crystal, symmetry, system, measured, theory, remark, result
HgCu₂SiSTe₂Se, Cm, "+1.2% shear, axes [001] and [010]", -, DFT (PBEsol), without LO-TO splitting, highest optical phonon frequency at Γ 440 1/cm
Ni₂SmP₂, Fmmm, -, -, MS0, "doubtful: the run may have ended in a false, metastable or unconverged electronic or spin state", calculated band gap E_g 0.00 eV
ZrS₂, R3̄m, -, ZrS2 (P-3m1): highest zone-centre phonon 335 cm⁻¹ (Raman at room temperature), rVV10, without LO-TO splitting, highest optical phonon frequency at Γ 311 1/cm
FeSi, Pm3̄m, "(110) biaxial strain, ε = +2%", -, DFT-LDA, -, total energy per atom referenced to zero strain 10.64 meV atom⁻¹; half-trace of the in-plane stress tensor (compression negative) 8.273 GPa
IrRhZn4Si2, P-6m2, -, -, DFT (PBEsol), -, min. optical phonon freq. at Γ (imag. as negative) 75.97 1/cm; 300 K lattice-scattering resistivity in the basal plane 9.572 uOhm cm; phonon-limited resistivity along the c axis at room temperature 63.24 uOhm cm; total EPC strength λ 0.344; mean free path of electrons at room temperature 12.83 nm
Ga₂MgGeN₄, Pmm2, -, -, r2SCAN meta-GGA, -, lattice parameter a 3.183 Å; length of lattice vector b 6.480 Å; unit-cell parameter c 4.507 Å; mass per unit volume 5.223 g cm⁻³; average nearest-neighbor distance 1.884 Å
Cu₂SiS₃, Cmc2₁, "(010) biaxial strain, ε = +2.25%", -, DFT (PBEsol), -, mean atomic volume 17.5 Å3/atom
SnNaAs, P3m1, -, -, DFT (PBEsol), -, electron band mass 0.22 m₀
PbSrNa₂Cl₆, R3, "+3.38% shear, axes [112̄0] and [11̄00]", -, r2SCAN meta-GGA, -, total energy per atom referenced to zero strain 0.774 meV atom⁻¹; shearing stress 0.258 GPa
Cd₃PbSe₂S₂, C2, -, -, B3LYP, -, calculated band gap E_g 2.61 eV
3R-NbS2, R3m, -, -, r2SCAN+D3(BJ)-ATM, -, electronic DOS in a window of about ±0.4 eV centered on the Fermi energy 0.701 states/eV per atom
Zn₂Pt₃Mo, P4/mmm, -, -, HSEsol, -, calculated band gap E_g 0.00 eV
AgLiSe, Cmme, using the LiAgS cell parameters, -, DFT (PBEsol), -, calculated band gap E_g 1.18 eV
Rh₆NbV, P4/mmm, -, -, optB86b-vdW, -, electronic DOS in a window of about ±0.2 eV centered on the Fermi energy 0.571 states/eV per atom
NbHfC, P3m1, on the lattice of NbWC, -, r2SCAN meta-GGA, -, "electronic DOS in a window of about ±0.2 eV centered on the Fermi energy 0.701 states/eV per atom; mean magnitude of the group velocity on the Fermi surface 3.701 10⁵ m/s; Drude plasma energy ħω_p averaged over directions 4.955 eV; ab-plane unscreened plasma frequency 5.204 eV; c-axis Drude plasma frequency 4.415 eV; bulk resistivity × MFP, directional mean 8.695 10⁻¹⁶ Ω m²"
Cu2SnTe3, Imm2, +3% biaxial strain in the (010) plane, -, AM05, -, calculated band gap E_g 0.00 eV
InNaCs₂Br₆, Fm3̄m, -, -, HSE06 hybrid DFT, -, E_f -1.59 eV atom⁻¹
ordered In₀.₄Sc₀.₆N, C2/m, -, -, DFT (PBEsol), -, "min. optical phonon freq. at Γ (imag. as negative) 128.7 1/cm; orientationally averaged electronic relative permittivity ε_r,∞ 9.574; zero-frequency electronic refractive index (directional average) 3.094"
Ta2CSn, R-3m, -, -, optB86b-vdW, -, E_f -0.37 eV atom⁻¹
SrAgPO4, I-4, -, -, r2SCAN meta-GGA, -, mass per unit volume 3.907 g cm⁻³; average nearest-neighbor distance 1.784 Å; lattice parameter a 5.684 Å; unit-cell parameter c 7.642 Å; average nearest-neighbor distance at the 4-coordinate Sr site 2.418 Å
ordered In₀.₅Ga₀.₅P, Cmmm, pressurized to 1.5 GPa, "In0.5Ga0.5P (alloy) at ambient pressure: band gap 1.99 eV (13 K, direct)", B1WC, -, calculated band gap E_g 1.88 eV
In₂Ir₃CoZr₂, C222, "(010) biaxial strain, ε = +3%", -, r2SCAN meta-GGA, -, lattice parameter a 6.285 Å; length of lattice vector b 6.848 Å; unit-cell parameter c 6.289 Å; mass per unit volume 12.86 g cm⁻³; average nearest-neighbor distance 2.789 Å; smallest first-neighbour distance of iridium 2.777 Å
SnAl₄Pt, P4/mmm, -, -, HSE06 hybrid DFT, without LO-TO splitting, highest optical phonon frequency at Γ 362 1/cm
AlSc₂N₃, C2/m, -, -, PET-OMAD-S (machine-learned potential), -, mean atomic volume 10.3 Å3/atom
GaInHgTe₄, I4̄, -, -, TASK, doubtful, electron band mass 0.14 m₀
ferroelectric NbLiO₃, R3c, "(0001) biaxial strain, ε = -1%", "unstrained NbLiO3 (R3c): a = 5.151, c = 13.869 Å (293 K, diffraction); unstrained NbLiO3 (trigonal 3m, R3c): density 4.64 g/cm³ (single crystal)", r2SCAN meta-GGA, -, lattice parameter a 5.086 Å; unit-cell parameter c 13.97 Å; mass per unit volume 4.708 g cm⁻³; average nearest-neighbor distance 1.905 Å; smallest first-neighbour distance of oxygen 1.876 Å; longest O bond length in the first coordination shell 2.227 Å
SrCaBeP2, Cmc21, -, -, DFT (PBEsol), -, bulk modulus 59 GPa
rocksalt HfC, -, "(111) biaxial strain, ε = +3%", -, WC, -, min. optical phonon freq. at Γ (imag. as negative) 381.0 1/cm
ordered GaP₀.₈Sb₀.₂, Cm, -, -, DFT (PBEsol), doubtful, directionally averaged hole effective mass (harmonic mean) 0.174 m₀
TaAs, I41md, +1.5% uniaxial strain along [001], -, r2SCAN+SOC, -, mean atomic volume 17.5 Å3/atom
HfZn2Ge, P4/mmm, -, -, DFT-LDA, -, E_f -0.36 eV atom⁻¹
ordered Sc₀.₅Ga₀.₅N, C2/m, using the ScInN₂ cell parameters, -, r2SCAN meta-GGA, -, average nearest-neighbor distance 2.196 Å; average nearest-neighbor distance at the 6-coordinate Ga site 2.271 Å